Simulation summary

MoVSe4 (space group P-6m2)
functional: DFT (PBEsol)
maximum spin magnetic moment on a single atom: 1.177 Bohr magnetons

NiO (space group Cmcm)
functional: hybrid DFT (HSE06)
maximum spin magnetic moment on a single atom: 1.710 Bohr magnetons
observed: NiO (rocksalt (cubic), antiferromagnetic, Fm-3m): ordered moment 1.77 μB (for Ni)

FeNbO4 (iron(III) niobate) (space group Cmmm, #65)
functional: r2SCAN+SOC
remark: not the ground state
maximum spin magnetic moment on a single atom: 4.135 Bohr magnetons
maximum absolute local orbital moment: 0.013 Bohr magnetons

NaIrF6 (space group R-3, #148), [1-100] axis strained uniaxially by +3%
functional: DFT (r2SCAN)
remark: doubtful: the cells may be in different spin or electronic states, so their differences needn't come from the stated change
maximum spin magnetic moment on a single atom: 1.066 Bohr magnetons
strain energy: -10.45 meV atom⁻¹